Calculated properties

- IrCoNi$_2$Al$_4$ [Pmmm]: PET-OMat-S (machine-learned potential) volume 12.4 Å³/atom
- cubic SrZrO$_3$: DFT-LDA volume 13.7 Å³/atom; vs experimental value: SrZrO3 (Pnma): volume 13.79 Å³/atom (diffraction)